First-principles data

When RuSe<sub>2</sub> in Pa-3 is calculated with PBEsol (remark: without LO-TO splitting), the highest-frequency Γ mode without LO–TO splitting is 283 cm-1.
When Pd<sub>2</sub>Si in Fm-3m is calculated with PET-OMAD-S (machine-learned potential) (remark: without LO-TO splitting), the highest-frequency Γ mode without LO–TO splitting is 320 cm-1.
We ran PBEsol on theta-Al2Cu in I4/mcm (remark: without LO-TO splitting) and found that its highest-frequency Γ mode without LO–TO splitting is 324 cm-1.
We ran PET-MAD-S 1.6 (machine-learned potential) on InPS<sub>4</sub> in I-4 (remark: without LO-TO splitting) and found that its highest-frequency Γ mode without LO–TO splitting is 533 cm-1.
We ran r2SCAN on Nb<sub>4</sub>Si<sub>2</sub>CN in P-3m1 (remark: without LO-TO splitting) and found that its highest-frequency Γ mode without LO–TO splitting is 589 cm-1.
When Na<sub>2</sub>O in Fm-3m is calculated with PBEsol (remark: without LO-TO splitting), the highest-frequency Γ mode without LO–TO splitting is 281 cm-1.
When K<sub>2</sub>HgO<sub>2</sub> in I4/mmm is calculated with PBEsol (remark: without LO-TO splitting), the highest-frequency Γ mode without LO–TO splitting is 615 cm-1.
We ran MACE-MPA-0 (machine-learned potential) on HfMoN in P3m1 (remark: without LO-TO splitting) and found that its highest-frequency Γ mode without LO–TO splitting is 435 cm-1.
We ran PBEsol on W<sub>2</sub>Ta in I4/mmm (on the lattice of W2Mo) (remark: without LO-TO splitting) and found that its highest-frequency Γ mode without LO–TO splitting is 223 cm-1.
When zinc blende GaAs (+2.25% shear strain between [110] and [001]) is calculated with PBEsol (remark: without LO-TO splitting), the highest-frequency Γ mode without LO–TO splitting is 270 cm-1. In experiments on unstrained GaAs (F-43m), the highest zone-centre phonon is 267.5 cm⁻¹ (zone-centre TO phonon).
When CdBi<sub>2</sub>O<sub>6</sub> in P-31m is calculated with PBEsol (remark: without LO-TO splitting), the highest-frequency Γ mode without LO–TO splitting is 549 cm-1.
When TiTa<sub>2</sub>Al in P4/mmm is calculated with PBEsol (remark: without LO-TO splitting), the highest-frequency Γ mode without LO–TO splitting is 299 cm-1.